When Nb6Ta4MoTi (space group Imm2) is calculated with DFT-r2SCAN, the density is 11.12 g/cm^3, the average distance from each atom to its closest neighbor is 2.810 Å, the lattice parameter along the a axis is 4.629 Å, the b is 6.583 Å, the c is 13.96 Å and the average distance from Mo to its 8 nearest neighbors is 2.798 Å.
We ran DFT-HSE06 on a (110) slab of BaGa$_{2}$Al$_{4}$ (~9 Å thick, indexed on the ordered crystal's axes, outermost Ga replaced by In) and found that its E$_{vac}$ − E$_{F}$ is 3.86 eV.
We ran DFT-HSE06 on neutral Mg on the Cd site (site 3 of 3) in monoclinic Mg$_{3}$Cd$_{3}$S$_{5}$Te (space group Cm) (periodic cell with 36 atoms) and found that its theoretical largest energy gap near the Fermi level is 2.165 eV and its theoretical HOMO-LUMO energy gap ΔE$_{HL}$ is 2.165 eV.
We ran DFT-HSE06 on the tetragonal Ta$_{5}$W$_{4}$Al(110) surface (space group P4/mmm) (9.2 Å thick film) and found that its E$_{vac}$ − E$_{F}$ is 4.96 eV.
We ran DFT-r2SCAN on the cubic LuPo(110) surface (space group Fm$\bar{3}$m) (8.7 Å thick film) and found that its density of states N(E) averaged over approximately E$_{F}$ ± 0.2 eV is 1.009 states/eV per atom.
We ran r2SCAN+rVV10 on Zn substituting for Pd (site 5 of 5) in MnPd12Au3 (space group P4/mmm) (1 in 24) (remark: doubtful: it includes the strain energy of another functional's geometry) and found that its substitution energy is -1.27 eV.
When V10Ge7 (space group P-31m) is calculated with DFT-HSE06, the density of states N(E) averaged over approximately E$_{F}$ ± 0.4 eV is 0.508 states/eV per atom.
When the orthorhombic perovskite CdSnO$_{3}$(001) surface (11.0 Å thick film) is calculated with DFT-HSE06, the theoretical E$_{gap}$ is 2.25 eV. In the lab, bulk CdSnO3 (Pnma) shows a band gap of 3.0 eV (powder).